Simulation summary

Crystal & Space group & Method & Volume [Å³ per atom] & experiment \\
\hline
HgGa$_2$Si$_6$Se$_2$ & #166 & r²SCAN+rVV10 & 23 & - \\
Ra$_4$Ba$_2$Hf$_5$TiO$_{18}$ & #164 & r2SCAN & 15 & - \\
brannerite-type magnesium metavanadate & - & r2SCAN & 11 & volume = 11.28 Å³/atom (diffraction) \\
Y4BS3 & Cmmm & PBEsol & 20 & - \\
Zn$_3$MnO$_4$ & #121 & r²SCAN+U & 12 & - \\
MoSiC$_2$ & #186 & r2SCAN & 10 & - \\
Co$_7$As & #225 & r2SCAN & 11 & - \\
Ti$_2$GaB & #194 & PBEsol & 14 & - \\
ordered Hg$_{0.2}$Zn$_{0.8}$Te & #36 & r²SCAN+rVV10 & 29 & - \\
CsIBr2 & P63/mmc & HSE06+D3 & 39 & - \\
SnP2O7 & P212121 & HSE06 & 14 & SnP2O7 (Pa-3): volume = 14.04 Å³/atom (diffraction) \\
ScTiH$_4$ & #166 & rev-vdW-DF2 & 8 & - \\
Nb$_2$GeSi$_2$As & #99 & r2SCAN & 16 & - \\
LiBrO$_3$ & #62 & r2SCAN & 12 & - \\
ThBiSb & #139 & PBEsol & 30 & - \\
Sr$_6$Ca$_2$YO$_9$ & #162 & r²SCAN+rVV10 & 16 & - \\